DFT-PBE gives lutetium niobate in I41/amd a formation energy per atom of -3.04 eV atom⁻¹.
PBE+D3(BJ) predicts that a nanosheet of cadmium chloride in R-3m (layer count 1) has an energy of cleavage of 0.19 J/m2.
DFT (LDA) gives V_{Hg}× in Li2HgI4 in P-42m (supercell size: 28 atoms, reference: pure elements) (remark: doubtful: it includes the strain energy of another functional's geometry) an E_form of 2.56 eV.
PET-OMAD-S (machine-learned potential) gives CdAlGaTe4 in I-4 a volume of 31.5 Å³ per atom.
DFT-PBE predicts that a (110) surface slab of HfPd2 (approx. thickness 10 Å, Zn instead of the outermost Pd) has a density of states N(E) averaged over approximately EF ± 0.2 eV of 0.359 states/eV per atom.
DFT-PBE predicts that YCoGa5 in P4/mmm has a density of states N(E) averaged over approximately EF ± 0.4 eV of 0.343 states/eV per atom.
DFT-PBE gives a (110)-oriented surface of zinc-blende boron phosphide in F-43m (slab thickness = 11.2 Å) a calculated band-gap energy of 0.23 eV. Experiment gives bulk BP (F-43m) a band gap of 2.0 eV (300 K).
DFT-r2SCAN gives alpha-mercury sulfide a lattice parameter a of 4.272 Å and a c-axis lattice parameter of 9.654 Å. In the lab, it shows a = 4.149, c = 9.495 Å (α, cinnabar).